First-principles data

RPA@r2SCAN predicts that HfSSe (space group P63mc, No. 186) has an E_f of -1.66 eV/atom.
Experiment gives CaH2 (Pnma) a formation enthalpy of -192.5 kJ/mol (298 K). SevenNet-l3i5 (machine-learned potential) predicts that Ni2In-type CaH2 (space group P63/mmc) (started as Cmcm) has an E_f of -0.49 eV/atom.
DFT (r2SCAN) predicts that Rb2GeSb2 (space group Ibam, No. 72) (cell parameters taken from Rb2SnSb2) has a Hill shear modulus of 7.15 GPa, a VRH Young's modulus of 17.64 GPa, a VRH Poisson's ratio of 0.234, a v_L (polycrystal) of 2.363 km s⁻¹ and a speed of sound (shear waves, polycrystal) of 1.392 km s⁻¹.
MACE-MPA-0 (machine-learned potential) gives ordered In0.5Al0.5P0.25As0.75 (space group Cmm2, No. 35) (-1.5% (001) biaxial strain) an atomic volume of 25.2 Å³/atom.
DFT (r2SCAN) gives ordered HfSTe0.5Se0.5 (space group Imm2, No. 44) a crystal density of 6.630 g/cm^3, a ⟨d_NN⟩ of 2.620 Å, a unit-cell edge length a of 7.603 Å, a unit cell dimension b of 7.745 Å, a cell parameter along the c axis of 10.68 Å and an average distance from the Hf site to the atoms in its nearest-neighbour shell of 2.882 Å.
Experiment gives FeSi2 (Cmce) at ambient pressure a band gap of 0.87 eV (direct, optical absorption). DFT (r2SCAN) predicts that β-FeSi2 (at 4 GPa) has a theoretical band gap of 1.01 eV.
Experimentally, Fe3Sn (P63/mmc) has a net moment of 1.7 μB/atom (at 2 K, by SQUID magnetometry, on a single crystal). DFT (r2SCAN) predicts that hexagonal Fe3Sn has a net magnetization of 1.99 μB per atom.
DFT (PBEsol) predicts that ordered Sc0.375Ga0.125Al0.5N (space group Cm, No. 8) has an E_f of -1.43 eV/atom.
DFT (PBEsol) gives CoPt4Ni3 (space group I4/mmm) (at 4.5 GPa) a ΔV/V of -1.694 %.
DFT (PBEsol) gives W2GaC (space group P63/mmc, No. 194) an atomic volume of 13.1 Å³/atom.
hybrid DFT (HSE06) predicts that CdCoF5 (space group Immm, No. 71) (AFM, alternating (110) planes) has a crystal density of 4.394 g/cm^3 and a ⟨d_NN⟩ of 1.930 Å.
DFT (r2SCAN) gives NiPd3Ge4 (space group Pm) a crystal density of 8.973 g/cm^3, a ⟨d_NN⟩ of 2.445 Å, a unit-cell edge length a of 5.647 Å, a unit cell dimension b of 3.553 Å, a cell parameter along the c axis of 6.167 Å and a cell angle beta (conventional cell) of 90.06 degrees.